First-principles data

Q: What does DFT-HSE06 give for KBr$_{3}$ (potassium tribromide) [No. 166]?
A: The volume per atom is 48.2 Å³/atom.

Q: What does DFT-PBEsol give for scheelite yttrium lithium fluoride?
A: The volume per atom is 11.8 Å³/atom.
When it is measured, the volume is 11.93 Å³/atom (diffraction).

Q: What does PET-OMAD-S (machine-learned potential) give for SrAgIn [No. 189]?
A: The volume per atom is 26.1 Å³/atom.

Q: What does MACE-MPA-0 (machine-learned potential) give for tetragonal KRb4AuO2Te [P4/mmm]?
A: The volume per atom is 33.6 Å³/atom.

Q: What does PET-MAD-S 1.6 (machine-learned potential) give for W4Pt4Ag3Au [I4mm]?
A: The volume per atom is 16.1 Å³/atom.

Q: What does DFT-r2SCAN give for Ti$_{2}$GaC [No. 160]?
A: The volume per atom is 13.6 Å³/atom.

Q: What does DFT-PBEsol give for SnGe$_{3}$Si$_{3}$C [No. 6]?
A: The volume per atom is 20.1 Å³/atom.

Q: What does DFT-PBEsol give for Nb$_{2}$CrRu [No. 123]?
A: The volume per atom is 14.9 Å³/atom.

Task: estimate the EAM (force field) result for Ti$_{4}$PdPt$_{3}$ [No. 42].
Answer: volume per atom 16.3 Å³/atom

Task: estimate the r2SCAN+SOC result for ThPt$_{2}$Si$_{2}$ [No. 69].
Answer: volume per atom 17.9 Å³/atom

Q: What does DFT-r2SCAN give for Al$_{8}$N$_{2}$P$_{4}$SbAs [No. 42]?
A: The volume per atom is 18.5 Å³/atom.

Q: What does SevenNet-l3i5+D3(BJ) (machine-learned potential) give for Na$_{2}$Li$_{2}$HfO$_{4}$ [No. 12]?
A: The volume per atom is 11.8 Å³/atom.

Task: estimate the DFT-PBEsol result for Pd$_{5}$Zn [No. 189].
Answer: volume per atom 14.4 Å³/atom

Q: What does DFT-HSE06 give for Nb$_{2}$Co$_{2}$GaSb [No. 122]?
A: The volume per atom is 16.0 Å³/atom.

Task: estimate the DFT-PBEsol result for ZrW$_{2}$Mo$_{3}$N$_{6}$ [No. 149].
Answer: volume per atom 10.2 Å³/atom

Q: What does DFT-PBEsol give for Zn$_{2}$Ge$_{2}$P$_{3}$As [No. 5]?
A: The volume per atom is 20.4 Å³/atom.

Task: estimate the DFT-r2SCAN result for PbCdOCl$_{2}$ [No. 14].
Answer: volume per atom 23.0 Å³/atom

Q: What does PET-MAD-S 1.6+D3(BJ) (machine-learned potential) give for SrMg$_{2}$F$_{6}$ [No. 162]?
A: The volume per atom is 13.5 Å³/atom.

Task: estimate the MACE-MPA-0 (machine-learned potential) result for Ti8AgAuGa6 [I4/mmm].
Answer: volume per atom 16.1 Å³/atom

Task: estimate the DFT-PBEsol result for CoPt [No. 129].
Answer: volume per atom 12.9 Å³/atom
As measured, CoPt (P4/mmm) has a volume of 13.34 Å³/atom (diffraction).

Q: What does DFT-PBEsol give for Mg2Hg4S2Te3Se [Cm]?
A: The volume per atom is 29.5 Å³/atom.

Task: estimate the DFT-r2SCAN result for CoNi$_{3}$Cu$_{3}$ [No. 8].
Answer: volume per atom 11.0 Å³/atom

Task: estimate the PET-OMat-S+D3(BJ) (machine-learned potential) result for Y2HoCs3Se6 [C2/m].
Answer: volume per atom 31.6 Å³/atom

Q: What does DFT-PBEsol give for Fe$_{3}$Co$_{2}$Si$_{3}$ [No. 65]?
A: The volume per atom is 10.5 Å³/atom.

Task: estimate the MACE-MPA-0 (machine-learned potential) result for ScAgSe$_{2}$ [No. 164].
Answer: volume per atom 22.1 Å³/atom

Q: What does DFT-PBEsol give for CaPtAs [No. 26]?
A: The volume per atom is 20.9 Å³/atom.

Task: estimate the DFT-PBEsol result for CeScSb [No. 139].
Answer: volume per atom 26.3 Å³/atom

Task: estimate the GFN1-xTB (tight binding) result for ordered InP$_{0.8}$Sb$_{0.2}$ [No. 82].
Answer: volume per atom 27.8 Å³/atom

Task: estimate the DFT-r2SCAN result for CaO2 [C2/c].
Answer: volume per atom 12.3 Å³/atom

Q: What does DFT-PBEsol give for Mo$_{2}$CoRh$_{3}$Cu$_{2}$ [No. 21] (remark: doubtful: it relaxed to a cell whose proportions differ from the given one's by over 8%)?
A: The volume per atom is 13.0 Å³/atom.

Q: What does HSEsol give for Y$_{4}$BSeS$_{2}$ [No. 65]?
A: The volume per atom is 20.9 Å³/atom.

Q: What does vdW-DF3-opt1 give for TaTi$_{2}$WMo$_{2}$ [No. 123]?
A: The volume per atom is 15.8 Å³/atom.